Computed values

Rb2RuF8 [C2/m]
functional: r2SCAN
theoretical Eg: 2.04 eV

CuHfZrS4 [Imma]
functional: HSE06
theoretical Eg: 0.00 eV

Na3Sr2EuBiAs2 [Amm2]
functional: HSE06
theoretical Eg: 0.93 eV

Ir(HF2)F4 [C2/m]
functional: r2SCAN+rVV10
theoretical Eg: 0.47 eV

Li6Ho(BO3)3 [P21/c]
functional: r2SCAN
remark: 4f levels left out
theoretical Eg: 5.42 eV

HfZr2Ni3PdAs4 [Pm]
functional: r2SCAN
theoretical Eg: 0.00 eV

Cm(CO3)F [P-62m]
functional: HSE06
theoretical Eg: 6.49 eV

Al2Se2S [C2/m]
functional: HSE06
theoretical Eg: 2.83 eV

Ba6Rh2PdAg [R3]
functional: r2SCAN
theoretical Eg: 0.00 eV

RbBrCl3 [P1]
functional: HSE06
theoretical Eg: 3.53 eV

Cu8Se3S3 [R-3m]
functional: HSE06
theoretical Eg: 0.00 eV

Cu2Pt(NH3)2(CN)6 [P-3m1]
functional: HSE06
theoretical Eg: 3.84 eV

MgMnIr4Ga2 [P4/mmm]
functional: r2SCAN
theoretical Eg: 0.00 eV

La2CoS [Cmcm]
functional: r2SCAN+rVV10
theoretical Eg: 0.00 eV

Na2LiPdF6 [P21/c]
functional: HSE06
theoretical Eg: 2.80 eV

FeAs3O9 [Cc]
functional: r2SCAN+U
theoretical Eg: 3.04 eV

Sc3Pd2In4 [P-6]
functional: r2SCAN
theoretical Eg: 0.00 eV

BeCN2 [I-4m2]
functional: HSE06
theoretical Eg: 5.01 eV

CsNa2BO3 [Pmmn]
functional: GW (G0W0 from r2SCAN)
theoretical Eg: 6.64 eV

LiAg2RhBr6 [R3]
functional: HSE06
theoretical Eg: 2.28 eV

CaGeSe2 [Pmn21]
functional: r2SCAN+rVV10
theoretical Eg: 1.17 eV

Ba2SrTe3 [P-3m1]
functional: HSE06
theoretical Eg: 2.30 eV

Li2Pu2Br7 [P-1]
functional: HSE06
theoretical Eg: 0.69 eV

WMoSe4 [P-6m2]
functional: GW (G0W0 from r2SCAN)
theoretical Eg: 1.34 eV
expt.: Mo0.5W0.5Se2 (monolayer, P63/mmc): optical gap = 1.57 eV (monolayer, 300 K, photoluminescence)